{"compound": "hexagonal BaV6O11", "space_group": "P6_3/mmc, #194", "method": "r²SCAN0", "spin magnetic moment μS on the vanadium atom [μ_B]": 1.55}
{"compound": "VCl3", "space_group": "R-3", "method": "MS2", "spin magnetic moment μS on the vanadium atom [μ_B]": 1.71}
{"compound": "W5Si3-type pentavanadium trisilicide", "method": "vdW-DF2", "spin magnetic moment μS on the vanadium atom [μ_B]": 0.00}
{"compound": "cubic vanadium monoxide", "method": "revPBE", "spin magnetic moment μS on the vanadium atom [μ_B]": 1.82}
{"compound": "cubic Ru2VSi", "space_group": "Fm-3m, #225", "method": "MS2", "spin magnetic moment μS on the vanadium atom [μ_B]": 0.85}
{"compound": "hexagonal VCo3", "space_group": "P6_3/mmc, #194", "method": "vdW-DF-cx", "spin magnetic moment μS on the vanadium atom [μ_B]": 0.00, "spin magnetic moment μS on the cobalt atom [μ_B]": 0.00}
{"compound": "cubic GaV4S8", "space_group": "F-43m, #216", "method": "revPBE+D3", "spin magnetic moment μS on the vanadium atom [μ_B]": 0.58, "experiment": "GaV4S8 (rhombohedral lacunar spinel, R3m): ordered moment 0.22 μB (for V, 1.5 K, powder neutron diffraction)"}
{"compound": "A15 trivanadium silicide", "space_group": "Pm-3n, #223", "method": "PBE+D3", "spin magnetic moment μS on the vanadium atom [μ_B]": 0.00}
{"compound": "CdI2-type VCl2", "space_group": "P-3m1", "method": "B3LYP", "remark": "it relaxed far from the starting structure", "spin magnetic moment μS on the vanadium atom [μ_B]": 2.52}
{"compound": "NaVSi2O6", "space_group": "C2/c", "method": "revPBE", "spin magnetic moment μS on the vanadium atom [μ_B]": 1.49}
{"compound": "orthorhombic VIr", "method": "r²SCANh", "spin magnetic moment μS on the vanadium atom [μ_B]": 0.72}
{"compound": "calcite-type VBO3", "space_group": "R-3c", "method": "vdW-DF-cx", "spin magnetic moment μS on the vanadium atom [μ_B]": 1.57}
{"compound": "VAu2", "space_group": "Cmcm", "method": "BLYP", "spin magnetic moment μS on the vanadium atom [μ_B]": 2.14}
{"compound": "V", "space_group": "Im-3m", "method": "OFR2", "spin magnetic moment μS on the vanadium atom [μ_B]": 0.00}
{"compound": "lacunar spinel GaV4Se8", "space_group": "F-43m, #216", "method": "r²SCAN0", "spin magnetic moment μS on the vanadium atom [μ_B]": 1.84}
{"compound": "VMoO5", "space_group": "P4/n", "method": "revPBE+D3", "remark": "D3 may have made this false", "spin magnetic moment μS on the vanadium atom [μ_B]": 0.52, "experiment": "ordered moment 0.41 μB (for V, 2 K, neutron powder diffraction)"}
{"compound": "MoPt2-type VPt2", "space_group": "Immm", "method": "DFT (LDA)", "spin magnetic moment μS on the vanadium atom [μ_B]": 0.00}
{"compound": "A15 V3Sn", "space_group": "Pm-3n", "method": "PBE0", "spin magnetic moment μS on the vanadium atom [μ_B]": 1.99}
{"compound": "A15 V3Ga", "space_group": "Pm-3n", "method": "vdW-DF2", "spin magnetic moment μS on the vanadium atom [μ_B]": 0.00}
{"compound": "triclinic V4O7 (tetravanadium heptoxide)", "space_group": "P-1, #2", "method": "B3LYP", "spin magnetic moment μS on the vanadium atom [μ_B]": 1.48}
{"compound": "rock-salt VN", "space_group": "Fm-3m", "method": "DFT-r2SCAN", "spin magnetic moment μS on the vanadium atom [μ_B]": 1.05}
{"compound": "V2CAs", "space_group": "P63/mmc", "method": "PBE0", "spin magnetic moment μS on the vanadium atom [μ_B]": 0.00}
{"compound": "D022 VPt3", "space_group": "I4/mmm, #139", "method": "OFR2", "spin magnetic moment μS on the vanadium atom [μ_B]": 0.95, "spin magnetic moment μS on the platinum atom [μ_B]": 0.06, "experiment": "VPt3 (phase not stated): ordered moment 1 μB (for V, 1.7 K, atomically ordered)"}
{"compound": "D022 vanadium trialuminide", "method": "r²SCAN+D3", "spin magnetic moment μS on the vanadium atom [μ_B]": 0.00}